HSE06+D3 run on trigonal Br2CLuY (space group P3m1) finished: average volume per atom = 22.1 A^3/atom
r2SCAN run on orthorhombic Be2CuSc (space group Cmcm) finished: average volume per atom = 12.8 A^3/atom
vdW-DF-cx run on monoclinic Cl2Cs2HI3 (space group C2/m) finished: average volume per atom = 37.4 A^3/atom
r²SCAN+rVV10 run on monoclinic Cl4NaY (space group P2/c) finished: average volume per atom = 26.6 A^3/atom
r2SCAN run on tetragonal K2O5Ta2 (space group P4/mmm) finished: average volume per atom = 14.1 A^3/atom
r2SCAN run on cubic perovskite GeO3Sr finished: average volume per atom = 11.0 A^3/atom; vs expt.: GeO3Sr (C2/c): volume = 15.91 Å³/atom (293 K, diffraction)
vdW-DF-cx run on monoclinic ClHOTl2 (space group P2_1/m) finished: average volume per atom = 20.9 A^3/atom
r2SCAN run on trigonal Ca10O25V6 (space group P-3), nonmagnetic calculation finished: average volume per atom = 13.7 A^3/atom
r2SCAN run on tetragonal BCaNPd (space group P4/nmm) finished: average volume per atom = 13.5 A^3/atom
r²SCAN+rVV10 run on cubic InNTi3 (space group Pm-3m) finished: average volume per atom = 14.6 A^3/atom
r2SCAN run on hexagonal Li5Sn (space group P6/mmm) finished: average volume per atom = 18.2 A^3/atom
r²SCAN+rVV10 run on cubic Br6Cs2Th (space group Fm-3m) finished: average volume per atom = 38.1 A^3/atom
vdW-DF-cx run on orthorhombic BeSi2Sr (space group Cmcm) finished: average volume per atom = 18.2 A^3/atom
r²SCAN+rVV10 run on orthorhombic K3SnSr (space group Cmcm) finished: average volume per atom = 57.8 A^3/atom
r²SCAN+rVV10 run on C40 TaSi2 (space group P6222) finished: average volume per atom = 14.3 A^3/atom; vs expt.: volume = 14.47 Å³/atom (diffraction)
r2SCAN run on orthorhombic PtSSi (space group Pmn2_1) finished: average volume per atom = 16.8 A^3/atom